First-principles data

PBEsol gives SnGeS3Se (Ima2) (-1.5% biaxial strain in the (001) plane) a mean atomic volume of 22 Å³ per atom.
SevenNet-0 (machine-learned potential) predicts that LaGdV$_2$O$_6$ (#123) (at p = 4 GPa) (remark: not the ground state) has a mean atomic volume of 12 Å³ per atom.
PET-OMat-S (machine-learned potential) gives NiAg$_2$Cu$_4$ (#107) a mean atomic volume of 13 Å³ per atom.
PET-OMAD-S (machine-learned potential) gives barium metatitanate (BaTiO$_3$) (#38) ((001)-plane biaxial strain: -3%) a mean atomic volume of 12 Å³ per atom. In the lab, unstrained BaTiO3 (Amm2) shows a volume of 12.85 Å³/atom (diffraction).
MACE-MPA-0 (machine-learned potential) predicts that SrLaInO$_4$ (#107) has a mean atomic volume of 16 Å³ per atom.
optB86b-vdW gives TaW$_2$MoS$_8$ (#25) (uniaxial [100] strain of +2.4%) a mean atomic volume of 19 Å³ per atom.
PET-OMat-S+D3(BJ) (machine-learned potential) predicts that LaBiAl$_2$O$_6$ (#132) (uniaxial [100] strain of +0.5%) has a mean atomic volume of 11 Å³ per atom.
MACE-MPA-0 (machine-learned potential) predicts that NbTi2Mo3N6 (P3m1) (at 2.5 GPa) has a mean atomic volume of 10 Å³ per atom.